First-principles data

Task: estimate the GGA-PBEsol result for MgMnSi in P4/nmm (+2.4% uniaxial strain along [001]).
Answer: near-Fermi-level density of states (DOS, window half-width ≈ 0.2 eV) 0.507 states/eV per atom, spin polarization near the Fermi level -1.97 %, highest spin magnetic moment among all atomic sites 1.865 μ_B, MAE (positive for easy axis) 0.078 meV per atom, magnetocrystalline anisotropy energy density (positive for an easy axis) 0.821 MJ/m³ and orbital magnetic moment of the most magnetic element 0.024 μ_B

Task: estimate the HSE06 result for Na3ScF6 in Fm-3m.
Answer: average volume per atom 15 Å3/atom
Measurements on Na3ScF6 (P21/c) find a volume of 13.20 Å³/atom (diffraction).

Q: What does GGA-PBEsol give for SrCaRu2O6 in P4/mmm (remark: doubtful)?
A: The average volume per atom is 12 Å3/atom.

Task: estimate the SCAN result for TaV2Si6 in C222 (remark: doubtful: it includes the strain energy of another functional's geometry).
Answer: E_f -0.4 eV/atom